## B2 NiAl [Pm3̄m], uniaxially strained by -1% along [111]
PBE results
remark: without LO-TO splitting
highest zone-center phonon: 310 cm-1

## ordered Si₀.₅Sn₀.₅ [Fm3̄m]
PBEsol results
density: 5.612 g/cm³
mean distance to the nearest neighbour: 2.790 Å
lattice constant a: 5.580 Å
shortest distance from Sn to another atom: 2.790 Å

## ordered W₀.₅Mo₀.₅Se₂ [P6̄m2], -3.6% (0001) biaxial strain
rev-vdW-DF2 results
strain normal to the (0001) plane: 1.770 %

## K₃Ta₂NbS₉ [P4/mmm]
PBEsol results
density of states within about 0.4 eV of the Fermi level: 0.324 states/eV per atom

## In₈Te₂Se₅S, freestanding sheet, uniaxial strain of +1.5% in the sheet plane, transverse to the shortest primitive vector
HSE06@PBE results
electron affinity: 4.04 eV

## Li₃Zn [Fm3̄m]
PBE results
density of states within about 0.2 eV of the Fermi level: 0.463 states/eV per atom
mean Fermi velocity: 7.388 10⁵ m/s

## CuZr [Pm-3m], -2% biaxial strain in the (111) plane
PBE results
mean Fermi velocity: 3.038 10⁵ m/s

## InSb₃Te₆ [Cm], [001]–[010] shear strain: +5.4%
PBE+D3(BJ) results
density of states within about 0.2 eV of the Fermi level: 0.107 states/eV per atom
energy relative to the unstrained cell: 5.892 meV/atom
shear stress: 1.125 GPa

## ferroelectric orthorhombic HfO₂
HSE06@PBE results
calculated band gap: 6.30 eV
observed: HfO2 (monoclinic, P21/c): band gap 5.7 eV

## ZrAg [R3̄m]
r2SCAN results
volume: 20.0 Å³/atom
observed: ZrAg (P4/nmm): volume 19.85 Å³/atom (diffraction)

## Sr₄GeBr₄ [P4̄3m], at the lattice parameters of Ca₄GeBr₄
PBEsol results
elastic constant C11: 54.19 GPa
elastic constant C12: 37.98 GPa
elastic constant C44: -18.73 GPa

## SrPbTiSnO₆ [R3m], uniaxially strained by -0.75% along [0001]
PBE results
remark: doubtful
hole mass (harmonic mean over directions): 1.350 m_e

## HfZrSn₂S₈ [C2/m], uniaxially strained by +1% along [010], zero transverse strain
r2SCAN results
energy relative to the unstrained cell: 0.571 meV/atom
uniaxial stress, positive in tension: 0.862 GPa

## Hg₂ZnTe₃ [C2], uniaxially strained by +1% along [100]
r²SCAN+SOC results
calculated smallest direct gap: 1.178 eV

## NiTi₂ [Fm3̄m]
SevenNet-l3i5 (machine-learned potential) results
formation energy: -0.07 eV/atom
observed: NiTi2 (Fd-3m): formation enthalpy -80.4 kJ/mol (298 K)

## Au₂In [P6₃/mmc]
PBEsol results
formation energy: -0.12 eV/atom